Computed values

HSE06@PBE gives In<sub>4</sub>Te<sub>2</sub>SeS (space group P3m1, no. 156) a calculated minimum vertical band gap of 0.259 eV.
PBE+D3(BJ) predicts that β-InSe ((0001) biaxial strain, ε = +0.5%) has a calculated minimum vertical band gap of 0.273 eV. Measurements on unstrained InSe (P63/mmc) find a band gap of 1.27 eV (300 K, optical absorption).
DFT-PBEsol predicts that Fe3Pt4Ni5 (space group Pmmm) has a density of states within about 0.4 eV of the Fermi energy of 0.954 states/eV per atom, a spin polarization P close to the Fermi level of -49.15 % and a largest atomic spin magnetic moment of 2.995 μB.
DFT-PBE gives rock-salt NbC (space group Fm-3m, no. 225) a density of states within about 0.2 eV of the Fermi energy of 0.367 states/eV per atom and an average v<sub>F</sub> of 8.079 10⁵ m/s.
DFT-r2SCAN predicts that YAlO3 (space group R32) has an a-axis lattice constant of 5.348 Å, a c lattice constant of 13.76 Å, a D<sub>calc</sub> of 4.792 g/cm3, a mean NN distance of 2.006 Å, a d<sub>min</sub>(Y–first shell) of 2.140 Å and a d<sub>max</sub> from Y to its first coordination shell of 2.396 Å. Experiment gives YAlO3 (Pnma) a density of 5.37 g/cm³ (298 K, Ce-activated).
DFT-r2SCAN gives SiO<sub>2</sub> (space group Fddd, no. 70) ((001) biaxial strain, ε = -0.5%) a hole effective mass m<sub>h</sub>* harmonically averaged over directions of 2.434 m₀.
optB88-vdW gives B1 PbTe a ν<sub>VRH</sub> of 0.256, a longitudinal sound speed in the polycrystalline material of 3.079 km s⁻¹, a transverse wave speed c<sub>T</sub> in a polycrystalline solid of 1.763 km s⁻¹ and a Θ<sub>D</sub> (elastic) of 177.3 K. In experiments on it, the Poisson's ratio is 0.26, the longitudinal speed of sound is 2910 m/s (300 K, ultrasonic pulse-echo), the transverse speed of sound is 1.6 km/s (NaCl type) and the Debye temperature is 128 K.
PW91 gives Pd<sub>2</sub>CuIn (space group P-6m2, no. 187) a V/N of 18.5 Å^3/atom.
DFT-PBEsol predicts that MgZnSn<sub>2</sub>O<sub>6</sub> (space group R3, no. 146) ((0001) biaxial strain, ε = +1.2%) has an a-axis lattice constant of 5.357 Å, a c lattice constant of 13.96 Å, a D<sub>calc</sub> of 6.075 g/cm3, a mean NN distance of 2.050 Å, a d<sub>min</sub>(Mg–first shell) of 2.070 Å and a d<sub>max</sub> from Mg to its first coordination shell of 2.200 Å.
SevenNet-l3i5 (machine-learned potential) gives BiTe (space group Fm-3m, no. 225) a V/N of 34.5 Å^3/atom. When it is measured, the volume is 33.85 Å³/atom (diffraction).
DFT (LDA) predicts that Hf<sub>2</sub>TiSe<sub>6</sub> (space group R-3, no. 148) (uniaxial strain ε = +2.4% along [11-20]) (remark: doubtful) has a density of states within about 0.2 eV of the Fermi energy of 0.155 states/eV per atom.
DFT-r2SCAN gives Mg<sub>4</sub>As<sub>2</sub>O<sub>9</sub> (space group P-3c1, no. 165) (-3.6% equibiaxial strain in (0001), other strain components zero) (remark: doubtful: it includes the strain energy of another functional's geometry) an E(ε) − E(0) of 6.168 meV atom⁻¹.
DFT-PBEsol predicts that Tl<sub>5</sub>Ga<sub>3</sub> (space group C2/m, no. 12) has a formation energy per atom of 0.12 eV atom⁻¹.
DFT (LDA) predicts that Al3PAs2 (space group P3m1) has a V/N of 21.5 Å^3/atom.
PBEsol+D3(BJ) gives MgS (space group P3m1, no. 156) ((0001) biaxial strain, ε = +2%) a calculated band gap of 3.13 eV.
DFT-PBEsol gives Ga<sub>4</sub>Se<sub>3</sub>Te<sub>3</sub> (space group C2, no. 5) a hole effective mass m<sub>h</sub>* harmonically averaged over directions of 0.280 m₀.